First-principles data

Task: estimate the r2SCAN+rVV10 result for GaSnTaS5 [P3m1, trigonal].
Answer: formation energy -0.78 eV/atom

In the lab, Li2S (Fm-3m) shows a formation enthalpy of -441.4 kJ/mol (298 K).
Q: What does DFT-r2SCAN give for Li2S [P-3m1, trigonal]?
A: The formation energy is -1.38 eV/atom.

Task: estimate the DFT-r2SCAN result for PdRuMoO6 [P42nm, tetragonal].
Answer: formation energy -1.34 eV/atom

Q: What does r2SCAN+rVV10 give for FeSnAs [P4/nmm, tetragonal]?
A: The formation energy is -0.05 eV/atom.

Task: estimate the DFT-r2SCAN result for ZnAl3O5 [C2/m, monoclinic].
Answer: formation energy -2.75 eV/atom

Q: What does DFT-r2SCAN give for Sr2AgF7 [P21/c]?
A: The formation energy is -3.01 eV/atom.

Q: What does DFT-r2SCAN give for Mg3Be4CO2N2 [R-3m, rhombohedral]?
A: The formation energy is -1.56 eV/atom.

Task: estimate the DFT-r2SCAN result for Co3SnSi [R-3m, rhombohedral].
Answer: formation energy -0.03 eV/atom